Computed values

Within optB88-vdW, a W-on-Nb substitution (WNb) in Mg3Nb6O11 (P-3m1, #164) (1 out of 12) (remark: doubtful: it includes the strain energy of another functional's geometry) is found to have a substitutional energy of 1.4 eV.
Within DFT-r2SCAN, a Br-on-Se substitution (BrSe) in MgAl2Se4 (I-42m, #121) (1 out of 20) is found to have a substitutional energy of 1.8 eV.
The (110) surface of Ni3ZnAl2 (P4/mmm, #123) (8.1 Å thin film) was studied in DFT-HSE06, where its work function Φ equals 4.8 eV.
Within DFT-r2SCAN, a Te-on-Sb substitution (TeSb) (site 3 of 4) in Al8PAs3Sb4 (R3m, #160) (8.33% Te substitution) is found to have a lattice parameter along the a axis of 4.168 Å, a unit-cell parameter c of 82.26 Å, an avg. dopant–NN distance (4 neighbors) of 2.707 Å and a volume change per atom of -0.011 %.
Within DFT-HSE06, CsKSSe (P3m1, #156) is found to have a directionally averaged hole effective mass (harmonic mean) of 3.084 m_0.
A Pb-on-Ge substitution (PbGe) in CaMnGe2O7 (C2, #5) (1 out of 6) was studied in DFT-r2SCAN, where its cell spin magnetic moment equals 9 Bohr magnetons and its largest on-site spin moment equals 2.599 Bohr magnetons.
NbW2S3TeSe2 (Cm) was studied in r²SCAN+D3(BJ), where its volume equals 21 Å^3/atom.
Cd substituting for Ga in Sr2Ni9Ga (Cmmm) (1 in 4) was studied in DFT-PBEsol, where its substitutional energy equals 1.2 eV.
Within DFT-r2SCAN, a Ga-on-Pb substitution (GaPb) (6-fold site) in Pb2STe (Pmc2_1, #26) (1 out of 16) is found to have a lattice parameter along the a axis of 4.303 Å, a b-axis length of 7.468 Å, a unit-cell parameter c of 8.126 Å and a volume change per atom of -0.832 %.
Within DFT-HSE06, the (010) surface of Ag2CdGeSe3Te (Cm, #8) (12.6 Å thin film) is found to have an average nearest-neighbor distance of 2.493 Å, a height difference between the highest and lowest nuclei in the film of 12.43 Å and a shortest nearest-neighbor distance of 2.299 Å.
A neutral interstitial N atom (N_{i}) in TaNb2WP4 (Pmm2, #25) (32-atom cell, μ_i = μ_i(pure element)) was studied in DFT-PBEsol, where its formation energy E_f equals 1.5 eV.
A Te-on-Br substitution (TeBr) in Ba2F2BrI (P4mm, #99) (1 out of 4) was studied in DFT-HSE06, where its computed width of the largest electronic gap close to E_F equals 3.036 eV, its computed energy of the lowest unoccupied state relative to the highest occupied state equals 1.312 eV and its cell spin magnetic moment equals 1 Bohr magnetons.
The (100) surface of Nb3MoCN2 (Immm, #71) (6.5 Å thin film) was studied in WC (remark: doubtful: it includes the strain energy of another functional's geometry), where its surface energy γ equals 2.0 J/m².
The (11-20) surface of Sc4C2SSe (P-6m2, #187) (3.4 Å thin film) was studied in DFT-HSE06, where its ionization potential (IP) equals 4.8 eV.
Within PET-MAD-S 1.6 (machine-learned potential), tantalum diboride (TaB2) (I4_1/amd, #141) is found to have a bulk modulus K of 248 GPa. In the lab, TaB2 (AlB2-type hexagonal, P6/mmm) shows a bulk modulus of 336.3 GPa (powder, equation of state from high-pressure X-ray diffraction).
Within PBEsol+DMFT, a N-on-O substitution (NO) in Fe3AuO (Cmcm, #63) (1 out of 6) is found to have a largest local d moment surviving at long times in the paramagnet of 2.851 Bohr magnetons and an instantaneous d-shell moment (maximum over sites) of 3.002 Bohr magnetons.
Ag substituting for Cd (next to 1 S and 3 Te) in Cd3STe2 (P3m1) (8.33% Ag) was studied in DFT-HSE06, where its computed energy of the lowest unoccupied state relative to the highest occupied state equals 0.000 eV.
Within DFT-r2SCAN, an In-on-Sn substitution (InSn) (site 2 of 2) in Sn3Si5 (I-42m, #121) (1 out of 15) (remark: doubtful) is found to have a substitutional energy of 0.3 eV.
A neutral Bi-on-Pt antisite in Hf2Pt2InBi (I-42d) (24-atom cell) was studied in DFT-HSE06, where its computed energy of the lowest unoccupied state relative to the highest occupied state equals 0.000 eV.
The (11-20) surface of SrAuP (P-6m2) (10.6 Å film) was studied in r²SCAN+rVV10, where its N(E) within ~0.2 eV of E_F equals 0.087 states/eV per atom.
Within DFT-PBEsol, Mg2Al3InTe8 (Pm, #6) is found to have a directionally averaged hole effective mass (harmonic mean) of 0.365 m_0 and a MgAl2Te4–MgIn2Te4 mixing energy (Ama2 endmembers as reference) of 3.741 meV atom⁻¹.
Within SevenNet-0 (machine-learned potential), Sb substituting for S in Sc2CS (P63/mmc) (1 in 8) is found to have a substitutional energy of 3.5 eV.
Neutral interstitial Ga (Ga_{i}) in ScInGaN3 (Cm, #8) (36-atom cell, μ_i = μ_i(pure element)) was studied in DFT-r2SCAN, where its formation energy E_f equals 4.7 eV.
Fe5Pt4 (I4/mmm, #139) was studied in MS-B86bl (remark: doubtful: it includes the strain energy of another functional's geometry), where its formation energy from the elements equals -0.2 eV/atom.
The (110) surface of Sr2PdAg (P4/mmm, #123) (7.9 Å thin film) was studied in HISS, where its computed bandgap energy equals 0.0 eV.
The (100) surface of caesium uranate (Cs2UO4) (I4/mmm, #139) (10.9 Å thin film) was studied in DFT-r2SCAN, where its ionization potential (IP) equals 3.5 eV.
Within DFT-r2SCAN, AlIn5Sb6 (P31m, #157) is found to have a bulk modulus K of 46 GPa.
Within DFT-PBEsol, the (11-20) surface of SrZn2F6 (P-31m) (10.6 Å film) is found to have a conduction band minimum below the vacuum level of 3.4 eV.
Within DFT-PBEsol, the (110) surface of NbWGe4 (C2/m, #12) (12.4 Å thin film) is found to have a computed bandgap energy of 0.0 eV.
Within DFT (LDA), the (100) surface of PbB2Se4 (I422, #97) (3.7 Å thin film) is found to have a computed bandgap energy of 0.7 eV.
Within r²SCAN+SOC, the (001) surface of Au4Sn2Bi3 (C2/m, #12) (8.1 Å thin film) is found to have a computed bandgap energy of 0.0 eV.
Within HSE12s, a neutral Cu-on-P antisite (CuP) (site 1 of 3) in Sr2AgCu3P4 (P-4m2, #115) (calculated in a cell of 30 atoms) is found to have a N(E) within ~0.4 eV of E_F of 0.255 states/eV per atom.